{"compound": "Ti6HfN7", "space_group": "I4/mmm, No. 139", "method": "GFN1-xTB (tight binding)", "compression modulus [GPa]": 227}
{"compound": "ordered Mg0.5Cd0.5SnO3", "space_group": "R3, No. 146", "system": "-1% uniaxial strain along [1-100]", "method": "MACE-MPA-0 (machine-learned potential)", "strain energy per atom [meV/atom]": 0.744, "uniaxial stress (+ tensile, − compressive) [GPa]": -1.909}
{"compound": "R-phase bismuth ferrite", "measured": "volume 12.47 Å³/atom (295 K, diffraction)", "method": "MACE-MPA-0 (machine-learned potential)", "V/N [Å^3/atom]": 13.1}
{"compound": "ordered Cd0.5Hg0.5Se", "space_group": "P-4m2, No. 115", "system": "+1% biaxial strain in the (001) plane, other dimensions held", "method": "Stillinger-Weber (force field)", "strain energy per atom [meV/atom]": 2.027, "avg. in-plane stress (+ = tension) [GPa]": 1.141}
{"compound": "PbCaFeBiO6", "space_group": "F-43m", "method": "PBE", "largest atomic spin magnetic moment [μB]": 2.511}
{"compound": "ordered W0.5Mo0.5S2", "space_group": "P-6m2, No. 187", "system": "+3% uniaxial strain along [11-20]", "method": "rev-vdW-DF2", "average lateral strain [%]": -0.605}
{"compound": "silver chloride", "system": "nanosheet", "method": "PBE", "E_vac − E_VBM [eV]": 6.77}
{"compound": "titanium orthosilicate", "space_group": "Cmmm, No. 65", "system": "-0.5% biaxial strain in the (001) plane", "method": "rigid-ion Morse (force field)", "lowest zone-centre optic mode frequency (negative when imaginary) [cm^-1]": -35.75}
{"compound": "Si2N2O", "space_group": "Cmc21", "system": "+2% uniaxial strain along [100], other dimensions held", "method": "PBE0@PBE", "calculated Eg^dir [eV]": 7.114}
{"compound": "YSc2Ga2N5", "space_group": "Imm2", "method": "LDA", "me* [mₑ]": 0.29}
{"compound": "MnNbP2", "space_group": "P-3m1", "system": "at 4.5 GPa", "method": "PBE", "volumetric strain [%]": -2.839}
{"compound": "La2Co2GaAs", "space_group": "Imm2", "method": "SevenNet-0 (machine-learned potential)", "remark": "doubtful: it relaxed to a cell whose proportions differ from the given one's by over 8%", "V/N [Å^3/atom]": 20.8}
{"compound": "ZrN", "space_group": "P63/mmc", "system": "-1.5% biaxial strain in the (11-20) plane", "method": "r2SCAN", "remark": "doubtful", "average vF [10⁵ m/s]": 4.764}
{"compound": "Ru2CuP2I2", "space_group": "F-43m, No. 216", "system": "-0.5% uniaxial strain along [111]", "method": "PET-MAD-S 1.6 (machine-learned potential)", "V/N [Å^3/atom]": 21.9}
{"compound": "Al3ScO6", "space_group": "R3, No. 146", "method": "PBEsol", "remark": "without LO-TO splitting", "highest phonon wavenumber at q = 0 (without LO–TO splitting) [cm^-1]": 708}
{"compound": "alpha-beryllium chloride", "method": "r²SCAN+D3(BJ)", "me* [mₑ]": 0.62}
{"compound": "Ba2SnTiO6", "space_group": "Fm-3m", "system": "-1% biaxial strain in the (001) plane", "method": "rigid-ion Morse (force field)", "V/N [Å^3/atom]": 13.3}
{"compound": "NbZrHf2N4", "space_group": "P2/m, No. 10", "method": "PBE", "formation energy [eV per atom]": -1.59}
{"compound": "CoCdF4", "space_group": "Cmmm, No. 65", "method": "PET-OMat-S (machine-learned potential)", "V/N [Å^3/atom]": 14.0}
{"compound": "K4OI2", "space_group": "I4/mmm, No. 139", "system": "+1% biaxial strain in the (100) plane", "method": "PBE", "calculated bandgap energy [eV]": 1.22}
{"compound": "Ta2SrPbO6", "space_group": "P4/mmm, No. 123", "system": "-0.75% biaxial strain in the (110) plane", "method": "PET-OMAD-S (machine-learned potential)", "V/N [Å^3/atom]": 13.0}
{"compound": "NbBPb2", "space_group": "R3m, No. 160", "method": "PBE", "density of electronic states g(E) within roughly 0.2 eV on either side of the Fermi level [states/eV per atom]": 0.514, "average vF [10⁵ m/s]": 4.759}
{"compound": "SnWS4", "space_group": "P-6m2, No. 187", "method": "PBE+D3(BJ)", "V/N [Å^3/atom]": 19.5}
{"compound": "AlSc2N3", "space_group": "P-3m1, No. 164", "method": "PBE", "calculated bandgap energy [eV]": 0.39}